{"compound": "MnNiGa2", "space_group": "Fm-3m", "method": "GGA-PBEsol", "Fermi-surface average of vF [10⁵ m/s]": 3.662}
{"compound": "Ga3Li", "space_group": "Pm-3m", "method": "r²SCAN", "remark": "doubtful", "Fermi-surface average of vF [10⁵ m/s]": 13.40}
{"compound": "Ge7Si3", "space_group": "R3m", "method": "HSE", "calculated electronic band gap [eV]": 1.08}
{"compound": "face-centered cubic Au", "method": "GGA-PBE", "volume [A^3/atom]": 17.9, "experiment": "volume 16.88 Å³/atom (293 K, diffraction)"}
{"compound": "HfPtS2Se2", "space_group": "P3m1", "method": "rev-vdW-DF2", "frequency of the lowest Γ-point optical mode (negative values denote imaginary frequencies) [1/cm]": 26.65}
{"compound": "Ge2ZrTiO6", "space_group": "I4mm", "method": "r²SCAN", "harmonic mean of the directional hole effective masses [m_e]": 0.678}
{"compound": "tetragonal PbTiO3", "space_group": "P4mm", "system": "+1.6% uniaxial strain along [110]", "method": "AM05", "remark": "doubtful: it relaxed to a cell whose proportions differ from the given one's by over 8%", "volume [A^3/atom]": 13.1, "experiment": "unstrained PbTiO3 (P4mm): volume 12.67 Å³/atom (158 K, diffraction)"}
{"compound": "MgAg", "space_group": "R-3m", "system": "-1.5% biaxial strain in the (0001) plane", "method": "SevenNet-l3i5 (machine-learned potential)", "elastic strain energy [meV/atom]": 2.152, "average in-plane normal stress (+ tensile, − compressive) [GPa]": -1.251}
{"compound": "HfSi", "space_group": "Cmmm", "system": "on the lattice of TiSi", "method": "GGA-PBE", "mean density of states in a window of roughly ±0.2 eV centred on EF [states/eV per atom]": 0.321, "Fermi-surface average of vF [10⁵ m/s]": 6.756}
{"compound": "Sr3GaPO7", "space_group": "P63mc", "method": "r²SCAN", "remark": "doubtful: it includes the strain energy of another functional's geometry", "E_f [eV per atom]": -2.80}
{"compound": "AlB7N8", "space_group": "P-6m2", "system": "at 1.5 GPa", "method": "PBE+D3(BJ)", "harmonic mean of the directional hole effective masses [m_e]": 1.351}
{"compound": "Re2RuPtSi2", "space_group": "Pmn2_1", "method": "GGA-PBEsol", "a-axis length [Å]": 3.943, "lattice parameter b [Å]": 5.850, "lattice parameter c [Å]": 7.092, "ρ_calc [g/cm³]": 14.71, "average distance from each atom to its closest neighbor [Å]": 2.356, "shortest Re nearest-neighbour distance [Å]": 2.414}
{"compound": "BiAsO4", "space_group": "I-4", "method": "MACE-MPA-0 (machine-learned potential)", "remark": "doubtful: the cell is unstable against strain in DFT", "C11 [GPa]": 1.25, "C12 [GPa]": 19.17, "C13 [GPa]": 7.66, "C33 [GPa]": 8.07, "C44 [GPa]": -6.67}
{"compound": "GeSi3O8", "space_group": "P321", "method": "SevenNet-0+D3(BJ) (machine-learned potential)", "total energy with respect to the P3-ordered phase [meV/atom]": -3.916}
{"compound": "Sc2TaNbO8", "space_group": "Immm", "method": "MACE-MPA-0 (machine-learned potential)", "E_f [eV per atom]": -3.23}
{"compound": "Mn2FeCo", "space_group": "P4/mmm", "system": "-1% uniaxial strain along [001]", "method": "MACE-MPA-0 (machine-learned potential)", "elastic strain energy [meV/atom]": 0.532, "σ (uniaxial, tension positive) [GPa]": -1.506}
{"compound": "LiRh", "space_group": "P-6m2", "system": "-2% biaxial strain in the (0001) plane", "method": "PBEsol+SOC", "Fermi-surface average of vF [10⁵ m/s]": 4.415}
{"compound": "MgVPI", "space_group": "P4/mmm", "method": "r²SCAN", "remark": "doubtful: it includes the strain energy of another functional's geometry", "E_f [eV per atom]": -0.32}
{"compound": "GeSnPCl", "space_group": "R3m", "method": "PET-OMat-S (machine-learned potential)", "remark": "doubtful: it relaxed to a cell whose proportions differ from the given one's by over 8%", "volume [A^3/atom]": 25.6}
{"compound": "Pb2TiSnO6", "space_group": "I4mm", "system": "+1% biaxial strain in the (001) plane", "method": "GGA-PBE", "a-axis length [Å]": 5.541, "lattice parameter c [Å]": 9.704, "ρ_calc [g/cm³]": 7.547, "average distance from each atom to its closest neighbor [Å]": 2.044, "shortest O nearest-neighbour distance [Å]": 1.733, "longest O–neighbour distance in the first coordination sphere [Å]": 2.081}
{"compound": "TiYSc2O6", "space_group": "R32", "system": "at 15 GPa", "method": "SevenNet-l3i5+D3(BJ) (machine-learned potential)", "volume [A^3/atom]": 11.1}
{"compound": "Ba2ZrSnO6", "space_group": "P4/mmm", "method": "MACE-MPA-0 (machine-learned potential)", "isotropic shear modulus μ (Hill approximation) [GPa]": 82.25, "E_VRH [GPa]": 206.5, "C11 [GPa]": 259.4, "C12 [GPa]": 78.09, "C13 [GPa]": 80.83, "C33 [GPa]": 267.4}
{"compound": "TiV2NbO8", "space_group": "Cmmm", "system": "-1.5% uniaxial strain along [100]", "method": "GGA-PBEsol", "mean density of states in a window of roughly ±0.4 eV centred on EF [states/eV per atom]": 0.456, "spin polarization ratio near the Fermi energy [%]": 92.00, "max. atomic spin moment ms [μ_B]": 1.319}
{"compound": "δ-MoN", "space_group": "P63mc", "system": "+1% biaxial strain in the (0001) plane", "method": "GGA-PBE", "volume [A^3/atom]": 10.3, "experiment": "unstrained MoN (P63mc): volume 10.01 Å³/atom (diffraction)"}